Measurements on CuCr2O4 (I41/amd) find a volume of 10.10 Å³/atom (293 K, diffraction). When tetragonal CuCr2O4 (I41/amd) is calculated with r2SCAN+rVV10, the atomic volume is 9.9 A^3/atom. We ran r2SCAN+rVV10 on MgCd2S3 (Cmc21) and found that its atomic volume is 24.1 A^3/atom. When tetragonal CrTiNbO6 (P42nm) is calculated with r2SCAN+U+rVV10, the atomic volume is 10.7 A^3/atom. We ran DFT-r2SCAN on Zn3Ga (Pm-3m) and found that its atomic volume is 15.1 A^3/atom. We ran r2SCAN+rVV10 on tetragonal Ga2Te5 (I4/m) and found that its atomic volume is 31.5 A^3/atom. We ran DFT-r2SCAN on monoclinic Zr3S4 (C2/m) and found that its atomic volume is 19.9 A^3/atom. When tetragonal MnGe (P4/mmm) is calculated with DFT-r2SCAN, the atomic volume is 15.2 A^3/atom. We ran r2SCAN+rVV10 on LaBiO3 (C2/c) and found that its atomic volume is 18.7 A^3/atom.